Formula, Symmetry, System, Functional, Result, experimental value
ordered In0.75Ga0.25Se0.5S0.5, P3m1, "Al_{In} center (site 4 of 6), 1 in 18", HSE06+D3(BJ), computed largest eigenvalue gap in the neighborhood of the Fermi level 1.422 eV; computed gap between the highest occupied and lowest unoccupied levels 1.422 eV, -
CrSbSe, P2_13, "v_{Sb} (q = 0) center, 24-atom cell", r2SCAN0, computed largest eigenvalue gap in the neighborhood of the Fermi level 1.097 eV; computed gap between the highest occupied and lowest unoccupied levels 1.097 eV; net spin magnetic moment per cell 25 Bohr magnetons; largest single-site spin moment (m_max) 3.589 Bohr magnetons, -
ordered BiSbS0.5Te2.5, P-1, -, r2SCAN0, computed largest eigenvalue gap in the neighborhood of the Fermi level 1.148 eV; computed gap between the highest occupied and lowest unoccupied levels 1.148 eV, -
Na2SVO4F3, P-1, "neutral vanadium antisite on the S site, 44-atom cell", DFT (r2SCAN), computed largest eigenvalue gap in the neighborhood of the Fermi level 1.184 eV; computed gap between the highest occupied and lowest unoccupied levels 0.000 eV, -
SrHgO2, R-3m, "Ag_{Hg} center, 1 in 7", DFT (PBEsol), computed largest eigenvalue gap in the neighborhood of the Fermi level 2.199 eV; computed gap between the highest occupied and lowest unoccupied levels 0.000 eV, -
ordered Ga0.125Al0.875As0.5Sb0.5, R3, -, TASK, computed largest eigenvalue gap in the neighborhood of the Fermi level 0.950 eV; computed gap between the highest occupied and lowest unoccupied levels 0.950 eV, -
lanthanum zirconium oxide pyrochlore, -, "Gd_{La} center, 1 in 8", DD-r2SCANH, computed largest eigenvalue gap in the neighborhood of the Fermi level 6.244 eV; computed gap between the highest occupied and lowest unoccupied levels 6.244 eV; net spin magnetic moment per cell 7 Bohr magnetons; largest single-site spin moment (m_max) 6.943 Bohr magnetons, -
Na2TlNbO4, I-42m, -, B3LYP, computed largest eigenvalue gap in the neighborhood of the Fermi level 5.009 eV; computed gap between the highest occupied and lowest unoccupied levels 5.009 eV, -
SrIr2P2, P3_2, "Ru_{Ir} center (site 1 of 2), 1 in 18", DFT (LDA), computed largest eigenvalue gap in the neighborhood of the Fermi level 0.331 eV; computed gap between the highest occupied and lowest unoccupied levels 0.000 eV, -
Mg2Zn5S7, R3m, "Ag substituting for Mg (site 2 of 2), 1 in 6", hybrid DFT (HSE06), computed largest eigenvalue gap in the neighborhood of the Fermi level 3.311 eV; computed gap between the highest occupied and lowest unoccupied levels 0.000 eV, -
ordered In0.125Al0.875N, Cm, "v_{Al} (q = 0) center (site 4 of 5), 32-atom cell", hybrid DFT (HSE06), computed largest eigenvalue gap in the neighborhood of the Fermi level 1.199 eV; computed gap between the highest occupied and lowest unoccupied levels 1.052 eV; net spin magnetic moment per cell 3 Bohr magnetons; largest single-site spin moment (m_max) 0.638 Bohr magnetons, -
Zn3Ta2O8, C2/c, "As_{Zn} center (site 1 of 2), 1 in 6", DFT (r2SCAN), computed largest eigenvalue gap in the neighborhood of the Fermi level 2.188 eV; computed gap between the highest occupied and lowest unoccupied levels 0.818 eV, "undoped Zn3Ta2O8 (C2/c): band gap 4.5 eV (powder, UV-Vis diffuse reflectance)"